First-principles data

BiSbTe3 (P2_1/m), sheet, 1 layer thick by PBE+D3(BJ) → electron affinity 4.24 eV
HfSnSiGeO8 (Cmm2) by LDA (remark: doubtful: it includes the strain energy of another functional's geometry) → ΔE_mix vs. Cmmm Sn2SiGeO8 and Cmmm Hf2SiGeO8 11.12 meV/atom
CsW3O9 (P6/mmm) by PBEsol → electronic DOS in a window of about ±0.4 eV centered on the Fermi energy 0.119 states/eV per atom
Ti4CN3 (R-3m) by PBE → lattice parameter a 3.017 angstrom, unit-cell parameter c 29.60 angstrom
HfZrSi2, (100) film, about 11 Å thick (on the ordered crystal's own axes), with Ti for the outermost Zr by PBE → workfunction 3.97 eV
M'-YTaO4 (P2/c) by PBE → computed energy band gap 4.04 eV [measured: optical gap = 5.1 eV (at an unstated temperature, from absorption and luminescence, on a powder)]
Tl(11-20) surface (P6_3/mmc), thickness t = 10.3 Å by WC → workfunction 3.71 eV [measured: Tl (P63/mmc): work function = 3.8 eV (photoelectric)]
CoNiTi2O6 (R3) by r²SCAN+rVV10 (remark: not the ground state) → computed energy band gap 1.40 eV
vacancy-ordered double perovskite Cs2TeCl6(111) surface, thickness t = 18.7 Å by r2SCAN → electron affinity 3.27 eV
MgSiO3 (C2/m) by PBE → average nearest-neighbor distance around Si (CN = 6) 1.840 angstrom
Cu2WP2Cl2, neutral chlorine-site vacancy in a sheet, supercell size: 28 atoms by PBEsol (remark: doubtful) → ionisation energy 4.71 eV
CrO3 (Ama2) by r²SCAN+rVV10 → V/N 13.7 A^3/atom [measured: volume = 14.71 Å³/atom (diffraction)]
Au9Cd3Sn2Pb (R3) by PBEsol → ΔHf -0.10 eV/atom
SnPt3S2Se6 (P2/m), sheet, 1 layer thick by PBE+D3(BJ) → energy of cleavage 0.50 J/m^2
CuPt-ordered Ga2AsSb(11-20) surface, thickness t = 8.3 Å by PBEsol → ionisation energy 4.76 eV
TiMoN2, (10-10) film, about 7 Å thick, with C for the outermost N by PBEsol → workfunction 4.51 eV